SnZn2SeTe2 [P-3m1, #164] by r2SCAN meta-GGA => volume 24 Å³/atom
YGa3 [Pm-3m, #221] by r2SCAN meta-GGA (remark: doubtful) => average electron speed at the Fermi level 6.972 10⁵ m/s
WMoS4 [P-6m2, #187] by GFN1-xTB (tight binding) (remark: doubtful: it relaxed to a cell whose proportions differ from the given one's by over 8%) => Hill-averaged shear modulus GH 30.97 GPa, Young's modulus E in the Hill approximation 79.17 GPa, c11 177.5 GPa, c12 40.66 GPa, c13 13.63 GPa
ZnGe2SiO5 [P3m1, #156] by DFT-LDA (remark: doubtful: it includes the strain energy of another functional's geometry) => formation enthalpy -1.6 eV atom⁻¹
Ge3P4 [P63/m, #176] by PBE+D3(BJ) (remark: doubtful: it includes the strain energy of another functional's geometry) => formation enthalpy 0.3 eV atom⁻¹
NiAg3 [P4/mmm, #123], -1% [110] uniaxial strain by WC (remark: doubtful) => mean density of states in a window of roughly ±0.2 eV centred on EF 0.559 states/eV per atom
Heusler Ni2MnGe [Fm-3m] by DFT (PBE) (remark: without LO-TO splitting) => ω_max(Γ) 235 cm-1
TiWMoAl [F-43m, #216] by SevenNet-l3i5 (machine-learned potential) => volume 16 Å³/atom
InGaN2 [R3m, #160], at a pressure of 1 GPa by HSE06@PBE => computed band-gap energy 1.2 eV [experiment: In0.5Ga0.5N (alloy, wurtzite, P63mc): band gap 1.75 eV (film, 295 K, optical absorption)]
Cd2Zr2P3Cl3 [C2/m, #12], +1% [001] uniaxial strain by PET-OMAD-S+D3(BJ) (machine-learned potential) => E_strained − E_unstrained 0.681 meV atom⁻¹, uniaxial stress (tension positive) 0.952 GPa
W2Mo3 [R-3m, #166] by DFT (PBEsol) => lattice parameter along the a axis 2.968 Å, c 31.15 Å, D_calc 13.75 g/cm³, average nearest-neighbor distance 2.687 Å, shortest W–neighbor distance in the first coordination shell 2.696 Å, longest W–X distance (X = first-shell neighbor) 2.968 Å
Ge2SSe3 [C2], +2.4% biaxial strain in the (001) plane by r2SCAN meta-GGA => volume 28 Å³/atom